{"compound": "BiSbTe3", "system": "substitutional As on the Te site (next to 2 Bi and 1 Sb) in a sheet, 1 in every 12 substituted", "method": "DFT-PBE", "calculated widest gap near the Fermi level [eV]": 0.777, "calculated gap between filled and empty levels [eV]": 0.000}
{"compound": "TiSi(100) surface", "space_group": "Cmmm", "system": "7.3 Å thin film", "method": "DFT (LDA)", "density of states within about 0.2 eV of the Fermi level [states/eV per atom]": 0.751}
{"compound": "AuSn2Sb2(001) surface", "space_group": "C2/c", "system": "13.0 Å thin film", "method": "DFT-PBEsol", "work function [eV]": 4.17}
{"compound": "ZrPtSi(001) surface", "space_group": "Pnma", "system": "11.3 Å thin film", "method": "DFT-PBEsol", "mean distance to the nearest neighbour [Å]": 2.553, "distance between the film's outermost nuclei [Å]": 9.951, "shortest distance between two atoms [Å]": 2.416}
{"compound": "Ba3ZrTi2O9", "space_group": "Amm2", "system": "neutral Ba vacancy (site 1 of 2), 30-atom cell, from the pure elements", "method": "DFT (r2SCAN)", "formation energy [eV]": 9.75}
{"compound": "tiemannite (HgSe)", "system": "(110) face, 8.9 Å thin film", "method": "TPSS", "remark": "doubtful: it includes the strain energy of another functional's geometry", "surface energy [J/m2]": 0.10}
{"compound": "TaNbAsP(100) surface", "space_group": "Imm2", "system": "6.7 Å thin film", "method": "DFT (LDA)", "density of states within about 0.2 eV of the Fermi level [states/eV per atom]": 0.655}
{"compound": "2H-AlP(11-20) surface", "system": "3.9 Å thin film", "method": "DFT-PBE", "surface energy [J/m2]": 0.69}
{"compound": "CdZn2S2Se", "space_group": "I-4m2", "system": "(100) surface, 9.9 Å film", "method": "DFT (r2SCAN)", "calculated smallest direct gap [eV]": 2.188}
{"compound": "WC-type TaN", "method": "DFT (r2SCAN)", "lattice constant a [Å]": 2.940, "lattice constant c [Å]": 2.889, "density [g/cm³]": 14.96, "mean distance to the nearest neighbour [Å]": 2.229, "mean distance from Ta to its 6 nearest neighbours [Å]": 2.229, "experimental value": "a = 2.934, c = 2.883 Å (powder XRD refinement); TaN (phase not stated): density = 13800 kg/m³"}
{"compound": "Pb2GeSn", "space_group": "Pmm2", "method": "PW91", "calculated band gap [eV]": 0.00}
{"compound": "rock-salt BaSe(110) surface", "space_group": "Fm-3m", "system": "13.9 Å thin film", "method": "SCAN", "ionization potential [eV]": 4.03, "experimental value": "BaSe (cubic, Fm-3m): ionisation energy = 4.7 eV (298 K, photoelectric threshold)"}